Calculated properties

When La$_2$PtSe$_4$ (space group I$\bar{4}$2d, no. 122) is calculated with DFT (PBEsol), the mean atomic volume is 29.4 Å3/atom.
When GdNi9Si4 (space group I4/mcm) is calculated with r2SCAN meta-GGA, the calculated E$_{gap}$ is 0.00 eV.
Experiment gives O6Ta2Zn (Pbcn) a band gap of 4.36 eV. When O$_6$Ta$_2$Zn (space group P312, no. 149) is calculated with HSE06 hybrid DFT, the calculated minimum direct energy gap is 4.64 eV.
We ran r2SCAN meta-GGA on GaLaPt (space group Pnma, no. 62) and found that its mean atomic volume is 21.6 Å3/atom.
We ran G0W0 from HSE06 on KN$_5$Ta$_2$Th (space group P4/mmm, no. 123) (start: HSE06) and found that its minimum direct G0W0 band gap (HSE06 starting point) is 0.59 eV and its excess of the smallest direct quasiparticle bandgap over the fundamental one in one-shot GW from HSE06 is 0.17 eV.
We ran r2SCAN meta-GGA on B$_2$Fe$_3$Ni (space group Fmm2, no. 42) and found that its ΔH$_f$ is -0.23 eV per atom.
When IrSnTi (space group C2/m, no. 12) is calculated with r2SCAN meta-GGA, the ΔH$_f$ is -0.66 eV per atom.
We ran DFT (PBE) on Cs2AgFeF6 (space group Fm-3m) and found that its ΔH$_f$ is -2.25 eV per atom.
We ran r2SCAN meta-GGA on Mo$_3$PbSe$_4$Tl$_2$ (space group P2$_1$/m, no. 11) and found that its ΔH$_f$ is -0.46 eV per atom.
We ran r2SCAN+U on FeUO4 (space group I41/amd) and found that its largest atomic magnetic moment is 3.72 μB, its J$_s$ is 0.00 T and its lowest energy among non-FM spin configurations, referenced to FM is -22 meV per magnetic atom.
When Fe$_4$Rh$_5$Sb (space group C2/m, no. 12) is calculated with DFT (PBE), the magnetization M is 0.00 μ_B/atom.
When Be$_{13}$Na (space group Fm$\bar{3}$c, no. 226) is calculated with r2SCAN meta-GGA, the ΔH$_f$ is 0.04 eV per atom.
When Co$_3$Fe$_9$O$_{16}$ (space group P2/m, no. 10) is calculated with r2SCAN+U, the ρ$_{calc}$ is 5.24 g/cm³, the energy relative to competing phases is 5 meV atom⁻¹ and the DOS at the Fermi level is 0.10 per eV per atom.
We ran r2SCAN meta-GGA on Al$_2$Os (space group I4/mmm, no. 139) (spin-restricted) and found that its bulk modulus B$_0$ is 206 GPa.
Experiment gives Al2BaGe2 (Pnma) a volume of 23.98 Å³/atom (diffraction). We ran DFT (PBE) on Al$_2$BaGe$_2$ (space group Pnma, no. 62) and found that its mean atomic volume is 24.5 Å3/atom.
When AgAsCd (space group F$\bar{4}$3m, no. 216) is calculated with r2SCAN meta-GGA, the mean atomic volume is 22.0 Å3/atom.
When Cr3CoB2 (space group Fmm2) is calculated with r2SCAN meta-GGA, the G-modulus is 194.7 GPa and the Young's modulus is 451 GPa.
We ran r2SCAN meta-GGA on YbGa (space group I4/mmm) and found that its ρ$_{calc}$ is 9.09 g/cm³, its cohesive energy is 3.05 eV per atom and its DOS at the Fermi level is 0.825 per eV per atom.
We ran r2SCAN meta-GGA on C$_4$Cd$_3$MgO$_{12}$ (space group R$\bar{3}$, no. 148) and found that its ΔH$_f$ is -1.69 eV per atom.
When NiSeTh (space group P6$_3$/mmc, no. 194) is calculated with r2SCAN meta-GGA, the magnetization M is 0.00 μ_B/atom.
We ran r2SCAN+rVV10 on Br$_6$GeRb$_2$ (space group P$\bar{3}$m1, no. 164) and found that its ΔH$_f$ is -1.21 eV per atom.
When Al$_3$Ir (space group P6$_3$/mmc, no. 194) is calculated with r2SCAN meta-GGA, the mean atomic volume is 15.3 Å3/atom.
When AsMn$_2$NaSe (space group I4mm, no. 107) is calculated with r2SCAN meta-GGA, the ΔH$_f$ is -0.77 eV per atom.
When B$_2$Ir$_5$Mg$_2$Si (space group P4/mbm, no. 127) is calculated with DFT (PBE), the calculated E$_{gap}$ is 0.00 eV.
When BaPd2PbAs (space group I4/mmm) is calculated with r2SCAN meta-GGA, the ρ$_{calc}$ is 8.99 g/cm³, the energy relative to competing phases is 20 meV atom⁻¹, the cohesive energy is 3.92 eV per atom and the DOS at the Fermi level is 0.37 per eV per atom.
When KNa(NO3)2 (space group Pc) is calculated with r2SCANh, the magnetization M is 0.00 μ_B/atom.
When CsRbTe (space group F$\bar{4}$3m, no. 216) is calculated with DFT (PBE), the calculated minimum direct energy gap is 2.14 eV.
We ran r2SCAN+rVV10 on EuHgBi2 (space group I4/mmm) and found that its ΔH$_f$ is -0.57 eV per atom.
We ran r2SCAN meta-GGA on As$_2$Pr$_2$TiZr (space group P$\bar{4}$m2, no. 115) (remark: 4f moments left out) and found that its magnetization M is 0.04 μ_B/atom.
We ran r2SCAN meta-GGA on Nb4Tc3Si (space group P4mm) and found that its ΔH$_f$ is -0.32 eV per atom.
When BeCoFeSi (space group P4/nmm, no. 129) is calculated with DFT (PBE), the mean atomic volume is 9.7 Å3/atom.
When Ni$_3$Zn (space group P6$_3$/mmc, no. 194) is calculated with r2SCAN meta-GGA, the largest atomic magnetic moment is 0.56 μB, the J$_s$ is 0.40 T, the magnitude of the spin polarization at the Fermi level is 61 % and the lowest energy among non-FM spin configurations, referenced to FM is 24 meV per magnetic atom.